Calculated properties

| crystal | space group | system | experiment | functional | remark | result |
|---|---|---|---|---|---|---|
| tetragonal Mg8O7N | I4/mmm, no. 139 | long dopant–dopant distance | - | SevenNet-l3i5 (machine-learned potential) | - | interaction energy of the pair (negative for attraction) 0.409 eV |
| orthorhombic sodium zinc fluoride (0 0 1) surface | Pnma, no. 62 | 10.8 Å thick film | - | HSE06@PBE | - | calculated smallest direct gap 6.184 eV |
| orthorhombic HInO2 | Pmn2_1, no. 31 | - | volume 9.80 Å³/atom (diffraction) | GGA-PBEsol | - | volume 9.8 Å³/atom |
| tetragonal ordered Sn0.5Ge1.5Pb | I-4m2, no. 119 | neutral Ge on the Sn site, simulation box of 30 atoms | - | LDA | doubtful | density of states within about 0.4 eV of the Fermi level 0.163 states/eV per atom |